First-principles data

| formula | space group | case | method | remark | result | experiment |
|---|---|---|---|---|---|---|
| LiSnP | R-3m | - | vdW-DF-cx | - | magnetization M 0.00 Bohr magnetons per atom | - |
| ZnMg₈N₆ | P6₃/mcm | - | r²SCAN | - | shear modulus 79 GPa; modulus of elasticity 194 GPa | - |
| Zr₃GeN₂ | P6₃/mmc | - | r²SCAN | - | square root of the Fermi-surface average of v_F² 5.59 10⁵ m/s; ωp,a 4.22 eV; ωp (E ∥ b) 4.22 eV; c-axis plasma energy ħω_p 3.91 eV | - |
| mercury monoxide | P6₃mc | - | HISS | - | HISS-predicted energy gap 0.00 eV | HgO (Pnma): band gap = 2.19 eV (powder, photoconductivity) |
| dipotassium ditungstate | P2₁/c | - | r2SCANh | - | volume 14.5 Å³ per atom | volume = 14.36 Å³/atom (diffraction) |
| Ba₃Ge₂N₂ | P2₁/m | - | r²SCAN | - | plasma energy ħω_p (r2SCAN) 1.97 eV; r2SCAN resistivity of a square wire of width 8 nm at 300 K 30.2 μΩ·cm; phonon-limited resistivity at 77 K from the Ziman formula (r2SCAN) 10.09 μΩ·cm; electron transport lifetime τtr at 300 K (Drude model, r2SCAN) 19.5 fs; temperature coefficient of the phonon-limited resistivity at 300 K in r2SCAN 0.386 % per K; electrical resistivity anisotropy ratio (max/min) 66.91 | - |
| β-VTeO₄ | - | - | r²SCAN | - | mass per unit volume 4.98 g/cm^3; energy above the convex hull of competing phases 7 meV atom⁻¹; atomisation energy per atom 4.90 eV atom⁻¹ | - |
| Cu3AsS4 | P-43m | - | HSE | - | calculated minimum vertical gap between the valence and conduction bands 0.60 eV; calculated E_gap with SO coupling 0.12 eV; mass per unit volume 4.43 g/cm^3; energy above the convex hull of competing phases 29 meV atom⁻¹ | Cu3AsS4 (Pmn21): smallest direct gap = 1.44 eV (optical and photocurrent spectra); Cu3AsS4 (enargite, Pmn21): band gap = 1.28 eV, density = 4.5 g/cm³ |
| Rb2HgSnSe4 | I-42m | - | strained cells' levels (r2SCAN, without spin-orbit coupling) | - | conduction-band deformation potential 1.6 eV | - |
| PbMg₈ | I4/mmm | - | r2SCAN, for the best-conducting or the mean polarisation | - | lowest plasmon energy for the most conductive or the average polarisation 11.27 eV | - |
| Sc₂MgTe₄ | Fd3̄m | - | r²SCAN | - | max. principal κL (300 K, BTE, r2SCAN) 4.05 W m-1 K-1 | - |
| LiSrIn4 | Immm | (110) surface | r²SCAN | perhaps lowered by a distortion | surface energy 0.60 J/m^2 | - |